ordered W0.5Mo0.5Te2 (C2/m), 2D slab, 2-layer stack
functional: PBE0@PBE
E_vac − E_CBM: 3.15 eV

LiAlS2 (R3m), (11-20) surface, 3.8 Å film
functional: PBE+D3(BJ)
E_vac − E_CBM: 3.11 eV

cadmium mercury zinc telluride (CdHgZnTe3) (Imm2), (010) slab, d_slab = 6.7 Å
functional: GGA-PBEsol
E_vac − E_CBM: 3.86 eV

ordered GaTe0.5Se0.5, 2D slab
functional: GGA-PBEsol
E_vac − E_CBM: 3.93 eV

zinc-blende CdTe, (110) slab, d_slab = 7.0 Å
functional: LDA
E_vac − E_CBM: 3.79 eV
lab value: CdTe (F-43m): electron affinity = 4.28 eV (p-type)

Ga3PAs2 (P3m1), (11-20) slab, d_slab = 3.9 Å
functional: GGA-PBEsol
E_vac − E_CBM: 3.74 eV

t-ZrO2, (100) slab, d_slab = 10.8 Å
functional: r²SCAN
E_vac − E_CBM: 2.06 eV
lab value: ZrO2 (phase not stated): electron affinity = 2.5 eV

GaLiSSe (Pmn2_1), (100) slab, d_slab = 5.8 Å
functional: GGA-PBE
E_vac − E_CBM: 3.74 eV

GeSSe (P3m1), 2D slab, 1 monolayer
functional: HSE06
remark: doubtful
E_vac − E_CBM: 5.67 eV

Al2GaP2As (Imm2), (010) slab, d_slab = 5.9 Å
functional: PBE+D3(BJ)
E_vac − E_CBM: 4.84 eV

rubidium bromide (RbBr), (001)-oriented film, approx. thickness 10 Å, K instead of the outermost Rb
functional: vdW-DF-C09
E_vac − E_CBM: 1.20 eV

wurtzite GaN (P6_3mc), (10-10) slab, d_slab = 13.8 Å
functional: GGA-PBEsol
E_vac − E_CBM: 4.13 eV
lab value: electron affinity = 4.06 eV ((10-10) face, scanning tunnelling spectroscopy in vacuum)

ordered Sn0.5Ge0.5O2 (P2_1/c), (001) slab, d_slab = 7.6 Å
functional: LDA
E_vac − E_CBM: 6.56 eV

Ga3P2As (Imm2), (010) slab, d_slab = 11.8 Å
functional: SCAN
E_vac − E_CBM: 4.14 eV

BiSbSTe2 (C2/m), sheet, 1 layer
functional: LDA
E_vac − E_CBM: 4.54 eV

cesium iodide (CsI), (001)-oriented film, approx. thickness 8 Å, Rb instead of the outermost Cs
functional: GGA-PBE
E_vac − E_CBM: 1.80 eV

ordered Hg0.8Zn0.2Se (R3m), (11-20) slab, d_slab = 8.5 Å
functional: r²SCAN+D3(BJ)
E_vac − E_CBM: 4.58 eV

alpha-cristobalite GeO2, (001) slab, d_slab = 12.6 Å
functional: rSCAN
E_vac − E_CBM: 5.69 eV

ordered Mg0.75Zn0.25O (C2/m), (010) slab, d_slab = 7.5 Å
functional: GGA-PBEsol
E_vac − E_CBM: 3.26 eV

Ge3C (P-6m2), (11-20) slab, d_slab = 9.1 Å
functional: r²SCAN
E_vac − E_CBM: 4.42 eV

ordered Mg0.5Hg0.5Se (R3m), (11-20) slab, d_slab = 10.7 Å
functional: r²SCAN
E_vac − E_CBM: 4.45 eV

lead fluoride (PbF2) (Fm-3m), (111) slab, d_slab = 3.4 Å
functional: HSE06@PBE
E_vac − E_CBM: 2.95 eV

indium aluminum oxide (InAlO3) (C2/m), (100) slab, d_slab = 12.8 Å
functional: LDA
E_vac − E_CBM: 4.76 eV

α-quartz SiO2, (0001) slab, d_slab = 7.3 Å
functional: GGA-PBE
E_vac − E_CBM: 4.84 eV
lab value: SiO2 (amorphous): electron affinity = 0.9 eV (300 K, approximate)